DFT results

YSc2Ni3 (space group P4/mmm) by PET-OMat-S (machine-learned potential) => polycrystalline shear modulus in the Voigt-Reuss-Hill approximation 36.31 GPa, modulus of elasticity (Hill average) 96.80 GPa, C11 141.7 GPa, C12 72.44 GPa, C13 72.30 GPa, C33 151.1 GPa
trigonal Ta4CuAl3 (space group P3m1) by EAM (force field) => wavenumber of the lowest-lying optical phonon at the Brillouin zone centre (negative if imaginary) -41.76 cm⁻¹
tetragonal SrRh2As2 (space group I4/mmm), ε_[001] = +3.6%, uniaxial by DFT (PBEsol) => wavenumber of the lowest-lying optical phonon at the Brillouin zone centre (negative if imaginary) 92.88 cm⁻¹
tetragonal SrTiPt (space group P4/nmm) by DFT (PBEsol) => electronic density of states near the Fermi level (within about 0.2 eV) 1.002 states/eV per atom, polycrystalline shear modulus in the Voigt-Reuss-Hill approximation 26.04 GPa, modulus of elasticity (Hill average) 67.69 GPa, C11 124.1 GPa, C12 46.44 GPa, C13 39.98 GPa
orthorhombic SrO3 (space group Aea2) by WC => atomic volume 14.2 Å³ per atom
VMnGa (space group I4mm), -0.75% uniaxial strain along [001] by DFT (PBEsol) (remark: without LO-TO splitting) => highest-frequency Γ mode without LO–TO splitting 348 cm⁻¹
trigonal VZrS3Te (space group P3m1) by HSE06+D3(BJ) => bulk modulus B0 42 GPa
monoclinic MoTlOCl4 (space group C2), +1.5% isotropic strain within the (100) plane by HSE06 hybrid DFT => magnetic moment 0.14 μB/atom
orthorhombic GaAlSe2 (space group Pnma) by r2SCAN meta-GGA => E_f -0.71 eV/atom
tetragonal CsLiCdTe2 (space group I-4m2) by PBEsol+D3(BJ) => computed band gap 1.67 eV
rhombohedral AgSbF6 (space group R-3) by DFT (PBEsol) (remark: doubtful) => lattice parameter a 5.687 Å, unit-cell parameter c 15.14 Å
hexagonal ZnPbSSe (space group P-6m2) by r²SCAN+rVV10 => atomic volume 22.2 Å³ per atom
monoclinic CdZn2HgSe3Te (space group Cm) by DFT (PBEsol) => E_f -0.44 eV/atom
BePbGe2P4 (space group I-4) by HISS => computed band gap 0.00 eV
ZnHg2SeTe2 (space group P3m1) by DFT-LDA => polycrystalline shear modulus in the Voigt-Reuss-Hill approximation 17.38 GPa, modulus of elasticity (Hill average) 46.90 GPa, C11 78.37 GPa, C12 39.30 GPa, C13 35.81 GPa, C33 88.06 GPa
tetragonal LaRu2GeP (space group I4mm) by TPSS => electronic density of states near the Fermi level (within about 0.2 eV) 0.446 states/eV per atom
monoclinic MgZn2Se3 (space group Cm) by WC => hole effective mass mh* harmonically averaged over directions 0.321 mₑ, enthalpy of mixing ΔH_mix from the R3m end members MgSe and ZnSe 8.852 meV atom⁻¹
cubic Ba2GaNbO6 (space group Fm-3m), +3% isotropic strain within the (111) plane by r2SCAN meta-GGA (remark: without LO-TO splitting) => highest-frequency Γ mode without LO–TO splitting 720 cm⁻¹
orthorhombic Cd5Se3Te2 (space group Imm2) by PBEsol+D3(BJ) (remark: doubtful: it includes the strain energy of another functional's geometry) => E_f -0.37 eV/atom
tetragonal BaAg2Si2 (space group I4/mmm) by rev-vdW-DF2 (remark: without LO-TO splitting) => highest-frequency Γ mode without LO–TO splitting 343 cm⁻¹
In2GaAlP3As (space group Cm) by MACE-MPA-0 (machine-learned potential) => wavenumber of the lowest-lying optical phonon at the Brillouin zone centre (negative if imaginary) 66.60 cm⁻¹
tetragonal La2Sc2Si2N (space group I4/mmm) by DFT (PBEsol) => E_f -1.14 eV/atom
CrB-type YGe (space group Cmcm), ε_[100] = -2.4%, uniaxial by DFT (PBEsol) (remark: doubtful) => E_strained − E_unstrained 4.980 meV atom⁻¹
chalcopyrite CuInSe2 (space group I-42d) by r2SCAN meta-GGA (remark: without LO-TO splitting) => highest-frequency Γ mode without LO–TO splitting 211 cm⁻¹ [experiment: highest zone-centre phonon = 212 cm⁻¹ (unpolarised far-infrared reflectivity)]
orthorhombic Ni2AgSn (space group Cmcm) by DFT (PBEsol) => electrical resistivity at 300 K 12.1 micro-ohm cm
LaCeY6Ag4 (space group I4/mmm) by MACE-MPA-0 (machine-learned potential) => polycrystalline shear modulus in the Voigt-Reuss-Hill approximation 24.87 GPa, modulus of elasticity (Hill average) 62.72 GPa, highest Gamma-point phonon wavenumber of the calculated cell 125.3 cm⁻¹, enthalpy of mixing ΔH_mix from the P4/mmm end members LaY3Ag2 and CeY3Ag2 4.226 meV atom⁻¹, ν (Hill average) 0.261, polycrystalline longitudinal sound velocity 3.492 km/s
rhombohedral LiCa2AgBr6 (space group R3) by r2SCAN meta-GGA => wavenumber of the lowest-lying optical phonon at the Brillouin zone centre (negative if imaginary) 44.80 cm⁻¹, average ε∞ 3.318, direction-averaged n(0) 1.822, ne − no -0.002
tetragonal AgCuIn4 (space group P4/mmm) by HISS => atomic volume 22.5 Å³ per atom
monoclinic W2VS5Te (space group Cm) by HSE06+D3(BJ) (remark: doubtful: it includes the strain energy of another functional's geometry) => E_f -0.86 eV/atom
orthorhombic Ir2RhPt (space group Pmm2) by PET-OMat-S (machine-learned potential) => bulk modulus B0 286 GPa
rhombohedral Ba2BiTaO6, +2% isotropic strain within the (10-10) plane by HSE06 hybrid DFT (remark: doubtful: the cells may differ in a second way, such as a distortion that only some of them made, so their differences needn't come from the stated change) => computed direct band gap 3.502 eV [experiment: Ba2BiTaO6 (R-3): band gap = 3.2 eV (film, 40 nm, optical absorption)]
monoclinic YBr3 (space group C2/m) by r²SCAN+rVV10 => average nearest-neighbor distance at the 6-coordinate Y site 2.795 Å